First-principles data

Task: estimate the GGA-PBEsol result for Mg3P2O8 (Cmce).
Answer: calculated band gap 4.91 eV

Task: estimate the PET-OMat-S (machine-learned potential) result for the Pd-Pt-Ni compound Pd3PtNi6 (Pm, No. 6) (Pm-ordered, unlike-pair fraction 18%).
Answer: energy relative to the Pm order with 54% unlike pairs -11.69 meV/atom

Task: estimate the r2SCAN0+SOC result for Ta4Os2NiPdSn4 (I-4, No. 82) ((001) plane strained biaxially by +3%, remaining dimensions unchanged).
Answer: calculated smallest direct gap 1.967 eV

Task: estimate the GGA-PBEsol result for In5CN4 (I4/m, No. 87) (+2.25% (110) biaxial strain).
Answer: volume 13.0 Å³/atom

Task: estimate the r²SCAN result for hafnium zirconium nickel germanide (HfZr2Ni4Ge4) (Immm, No. 71).
Answer: elastic Debye temperature 436.2 K

Q: What does HSE give for Ge3Si (P21/m, No. 11) (+2% (001) biaxial strain)?
A: The calculated smallest direct gap is 0.417 eV.

Q: What does r2SCAN+rVV10 give for L12 Fe3Pt (Pm-3m, No. 221) (remark: doubtful: the cells may differ in a second way, such as a distortion that only some of them made, so their differences needn't come from the stated change)?
A: The density of states within about 0.2 eV of the Fermi level is 0.957 states/eV per atom.

Q: What does rVV10 give for the Ir-Rh-Co-Ni compound Ir2RhCo4Ni (P4/mmm, No. 123) (remark: doubtful; without LO-TO splitting)?
A: The top optical phonon is 247 cm-1.

Measurements on unstrained NdGaO3 (Pnma) find a volume of 11.44 Å³/atom (diffraction).
Task: estimate the MACE-MPA-0 (machine-learned potential) result for orthorhombic NGO (+2% (001) biaxial strain).
Answer: volume 12.2 Å³/atom

Q: What does rev-vdW-DF2 give for tantalum chromium sulfide (Ta2CrS6) (P-31m, No. 162)?
A: The volume is 18.8 Å³/atom.

Q: What does r²SCAN give for vacancy-ordered double perovskite cesium hexaiodoplatinate (+0.75% (111) biaxial strain)?
A: The mean electron mass is 0.42 m_e.

Task: estimate the HSE result for the Nb-Os-Sn compound Nb2Os3Sn2 (R3m, No. 160).
Answer: density 13.40 g/cm³, mean distance to the nearest neighbour 2.670 Å, lattice constant a 4.447 Å, lattice constant c 21.58 Å and mean distance from the Os site to its first shell of neighbours 2.860 Å